Crystal & Symmetry & Case & Theory & Remark & Result & lab value \\
\hline
rhombohedral Li$_2$SbNbO$_6$ & R$\bar{3}$ & +0.75% [0001] uniaxial strain & PBEsol & - & calculated band gap 2.8 eV & - \\
orthorhombic Ta$_2$HfTiO$_8$ & Immm & - & PBEsol & - & crystallographic density D$_x$ 8.550 g cm⁻³; ⟨d$_{NN}$⟩ 2.017 angstrom; a-axis length 6.084 angstrom; unit-cell edge length b 6.694 angstrom; cell length c 6.831 angstrom; average distance from the Ta site to its 6 nearest neighbors 2.026 angstrom & - \\
Li2MnO2 & P-3m1 & - & CHGNet 0.3.0 (machine-learned potential) & - & mean atomic volume 10 Å³ per atom & volume 9.38 Å³/atom (diffraction) \\
trigonal InGaAs$_2$ & P3m1 & - & PBEsol & doubtful & Hill shear modulus 30.67 GPa; Young's modulus (Voigt–Reuss–Hill average) 78.68 GPa; stiffness matrix element C11 101.4 GPa; stiffness matrix element C12 44.29 GPa; stiffness matrix element C13 30.50 GPa; stiffness matrix element C33 129.9 GPa & - \\
tetragonal ZrTi$_3$O$_8$ & P$\bar{4}$m2 & - & GFN1-xTB (tight binding) & - & hole eff. mass (directional harmonic avg.) 3.824 m0 & - \\
orthorhombic Hf$_2$ZrTiO$_8$ & Cmmm & - & PET-OMat-S (machine-learned potential) & - & mean atomic volume 12 Å³ per atom & - \\
trigonal Ge$_2$As$_2$Te$_5$ & P$\bar{3}$m1 & biaxially strained by +1.6% in the (0001) plane & LDA & - & calculated smallest direct gap 0.317 eV & - \\
Ba2ZrNbO6 & P4/mmm & - & SevenNet-0 (machine-learned potential) & - & mean atomic volume 15 Å³ per atom & - \\
In6P5N & P31m & - & r2SCAN & - & formation energy -0.3 eV/atom & - \\
GeO$_2$ & - & two-dimensional (2D) nanosheet & HSE06 & - & calculated band gap 4.9 eV & - \\
hcp Au & P63/mmc & - & PBEsol & - & stiffness matrix element C13 138.5 GPa; stiffness matrix element C33 234.5 GPa; stiffness matrix element C44 24.86 GPa; Poisson's ratio (Voigt–Reuss–Hill average) 0.418; isotropic aggregate V$_P$ 3.337 km s⁻¹; S-wave velocity of the polycrystalline material 1.250 km s⁻¹ & Au (Fm-3m): longitudinal speed of sound 3240 m/s (293 K, hard-drawn); Au (fcc, Fm-3m): Poisson's ratio 0.42 (as drawn); Au (phase not stated): transverse speed of sound 1200 m/s (from measured elastic properties) \\
Ca2CoO2Cl2 & I4/mmm & - & PBEsol & doubtful & D(E) averaged from about 0.2 eV below to about 0.2 eV above E$_F$ 0.460 states/eV per atom & - \\
monoclinic Ti$_3$VO$_8$ & C2/m & - & SevenNet-0 (machine-learned potential) & - & Hill shear modulus 40.84 GPa; Young's modulus (Voigt–Reuss–Hill average) 114.7 GPa & - \\
orthorhombic Mn$_2$FeCo & Pmm2 & - & MACE-MPA-0 (machine-learned potential) & - & K$_0$ 206 GPa & - \\
W4S5Se3 & Pm & +2% biaxial strain in the (001) plane & SCAN & - & calculated band gap 0.7 eV & - \\
tetragonal TiTaNb$_5$N$_7$ & I4mm & - & PW91 & - & mean atomic volume 11 Å³ per atom & - \\
trigonal BaAlSiH & P3m1 & biaxially strained by +1% in the (0001) plane & LDA (VWN) & - & average electron effective mass 0.27 m0 & - \\
Co2FeAl & P4/mmm & - & PBEsol & - & mean atomic volume 11 Å³ per atom & - \\
NbSTe & R3m & - & PBE+D3(BJ) & - & crystallographic density D$_x$ 6.355 g cm⁻³; ⟨d$_{NN}$⟩ 2.575 angstrom; a-axis length 3.463 angstrom; cell length c 19.07 angstrom; average distance from the Nb site to its 6 nearest neighbors 2.631 angstrom & - \\
Au2AgIn & P-6m2 & at 0.5 GPa & LDA & - & a-axis length 4.183 angstrom; crystallographic density D$_x$ 12.58 g cm⁻³; ⟨d$_{NN}$⟩ 2.705 angstrom; average distance from the Ag site to its 6 nearest neighbors 2.752 angstrom & - \\
cubic diamond (C) & - & - & PBE0@PBE & - & calculated smallest direct gap 7.632 eV & smallest direct gap 7.3 eV (diamond) \\
monoclinic Mg$_3$N$_2$O$_8$ & P2$_1$/c & - & PBE0@PBE & - & calculated band gap 7.9 eV & - \\
monoclinic GaB$_5$N$_4$P$_2$ & Cm & external pressure of 0.5 GPa & GFN1-xTB (tight binding) & - & mean atomic volume 12 Å³ per atom & - \\
tetragonal PbO & - & - & vdW-DF-cx & - & mean atomic volume 20 Å³ per atom & volume 19.68 Å³/atom (77 K, diffraction) \\
orthorhombic VMnNi$_6$ & Pmm2 & - & SevenNet-0 (machine-learned potential) & - & K$_0$ 186 GPa & - \\
tetragonal Na$_2$TaBiO$_6$ & P4/mmm & - & PBE & without LO-TO splitting & top zone-centre optical mode 727 cm-1 & - \\
hexagonal GdCu$_5$ & P6/mmm & biaxially strained by +1% in the (0001) plane & MACE-MPA-0 (machine-learned potential) & - & mean atomic volume 16 Å³ per atom & unstrained GdCu5 (P6/mmm): volume 15.02 Å³/atom (diffraction) \\
Zr3BC2 & I4/mmm & at 16 GPa & PBEsol & - & D(E) averaged from about 0.2 eV below to about 0.2 eV above E$_F$ 0.263 states/eV per atom & - \\
trigonal CdZnS$_2$ & P3m1 & - & PBEsol & - & formation energy -0.7 eV/atom & - \\
trigonal CdZnSSe & P3m1 & external pressure of 2 GPa & LDA & - & mean atomic volume 22 Å³ per atom & - \\
tetragonal ZrTiS$_4$ & P$\bar{4}$m2 & - & AM05 & - & calculated band gap 0.2 eV & - \\
monoclinic Pd$_2$HgNiO$_4$ & C2/m & - & MACE-MPA-0 (machine-learned potential) & - & K$_0$ 81 GPa & - \\